Computed values

formula & symmetry & system & functional & remark & result & measured \\
\hline
NaCd$_2$InS$_4$ & Cm & - & MS0 & - & formation enthalpy -0.8 eV per atom & - \\
caesium iodate & Pmn2$_1$ & nitrogen-for-oxygen substitution (5-fold site), 1 in every 18 substituted & GGA-PBEsol & doubtful: it relaxed to a cell whose proportions differ from the given one's by over 8% & computed largest E$_g$ near the Fermi energy 1.946 eV; computed gap between the highest occupied and lowest unoccupied levels 0.454 eV & undoped CsIO3 (R3m): band gap 4.2 eV (powder) \\
CaIrPtSi2 & Cmme & Ag substituting for Ir, 1 in 6 & MACE-MPA-0 (machine-learned potential) & - & substitution energy 2.1 eV & - \\
TiPd4Al3 & R-3m & Zn substituting for Al (site 1 of 2), 1 in 12 & r²SCAN & - & unit-cell parameter a 4.362 angstrom; lattice constant c 21.25 angstrom; average bond length at the dopant site (8 nearest neighbors) 2.708 angstrom; relative change in volume per atom -0.095 % & - \\
Y$_2$ScAu & Imm2 & (010)-oriented surface, 12.7 Å slab & PET-OMAD-S (machine-learned potential) & - & surface formation energy 0.9 J m⁻² & - \\
ordered Cd$_{0.5}$Zn$_{0.5}$S & Cm & gallium-for-cadmium substitution (site 1 of 2), 1 in every 8 substituted & r²SCAN & - & unit-cell parameter a 13.16 angstrom; lattice constant b 3.955 angstrom; lattice constant c 6.938 angstrom; average bond length at the dopant site (4 nearest neighbors) 2.398 angstrom; relative change in volume per atom -0.167 % & - \\
HfZr$_3$Ir$_4$Sb$_4$ & P$\bar{4}$2m & - & GGA-PBEsol & - & formation enthalpy -0.7 eV per atom & - \\
TlSbSe$_2$ & P1 & - & HSE & - & computed largest E$_g$ near the Fermi energy 1.103 eV; computed gap between the highest occupied and lowest unoccupied levels 1.103 eV & TlSbSe2 (monoclinic, P21): band gap 0.82 eV (single crystal) \\
Cr$_6$AlP & Pm$\bar{3}$ & chlorine-for-phosphorus substitution, 1 in every 4 substituted & HSE & - & substitution energy 5.6 eV & - \\
Mn$_5$FeGeGa & Amm2 & - & GGA-PBEsol & - & formation enthalpy -0.1 eV per atom & - \\
Y$_3$Au$_2$Ge$_4$ & C2/m & - & GGA-PBEsol & without LO-TO splitting & maximum zone-center phonon frequency (no LO-TO splitting) 257 cm^-1 & - \\
gadolinium ditelluride & P4/nmm & (100)-oriented surface, 11.0 Å slab & GGA-PBEsol & - & surface formation energy 0.6 J m⁻² & - \\
InAlTeS$_2$ & Cm & - & MACE-MPA-0+D3(BJ) (machine-learned potential) & - & G$_{Hill}$ 16.39 GPa; Young's modulus (Voigt–Reuss–Hill average) 42.90 GPa; maximum zone-centre vibrational frequency of the computational cell 461.2 cm^-1; excess enthalpy over a mechanical mixture of Cmc21 InAlS$_3$ and Cmc21 InAlTe$_3$ 52.41 meV atom⁻¹; ν$_H$ 0.309 & - \\
ordered In$_{0.5}$Ga$_{0.5}$P & Cmmm & - & r²SCAN & - & G$_{Hill}$ 32.33 GPa; Young's modulus (Voigt–Reuss–Hill average) 84.12 GPa; ν$_H$ 0.301; Vickers hardness predicted by an empirical model 4.882 GPa; polycrystalline longitudinal elastic wave velocity v$_l$ 5.167 km/s; transverse wave speed c$_T$ in a polycrystalline solid 2.757 km/s & - \\
Ag$_3$Cd$_2$HgP$_3$S$_{12}$ & C2 & - & LDA & doubtful: it includes the strain energy of another functional's geometry & excess enthalpy over a mechanical mixture of I$\bar{4}$ AgHgPS$_4$ and I$\bar{4}$ AgCdPS$_4$ -0.194 meV atom⁻¹ & - \\
MgCoAs & Pnma & (110)-oriented surface, 5.0 Å slab & HSE & doubtful: it includes the strain energy of another functional's geometry & surface formation energy 0.5 J m⁻² & - \\
LaZn$_2$GaGe & Cmme & aluminum-for-germanium substitution, 1 in every 6 substituted & GGA-PBEsol & - & DOS near E$_F$ (about ±0.4 eV) 0.251 states/eV per atom & - \\
Sr$_3$Lu$_4$O$_9$ & R3 & zirconium-for-lutetium substitution (site 3 of 4), 1 in every 8 substituted & r2SCAN+rVV10 & - & substitution energy 1.1 eV & - \\
WCr$_7$ & R$\bar{3}$m & neutral interstitial hydrogen, 32-atom supercell, Cr-rich conditions & MACE-MPA-0 (machine-learned potential) & - & E$_f$ 0.4 eV & - \\
Sc$_2$HfRu$_3$ & P$\bar{3}$m1 & neutral antisite ruthenium on the hafnium sublattice, 36-atom host supercell & GGA-PBEsol & - & DOS near E$_F$ (about ±0.4 eV) 0.673 states/eV per atom & - \\
TaSn$_2$ & P6$_4$22 & (0001)-oriented surface, 7.4 Å slab & GGA-PBEsol & - & WF 4.3 eV & - \\
FeCo$_2$PtNi$_4$ & P4mm & neutral cobalt vacancy defect, 32-atom host supercell & r²SCAN & - & mean outward displacement of first-shell atoms from the defect site -0.010 angstrom; maximum displacement of a host atom from its unrelaxed position 0.065 angstrom & - \\
Ta$_2$W$_2$Se$_7$Te & Pm & - & LDA & - & DOS near E$_F$ (about ±0.4 eV) 0.499 states/eV per atom & - \\
Si$_2$CGe & C2/m & (010)-oriented surface, 8.8 Å slab & MACE-MPA-0 (machine-learned potential) & - & surface formation energy 0.7 J m⁻² & - \\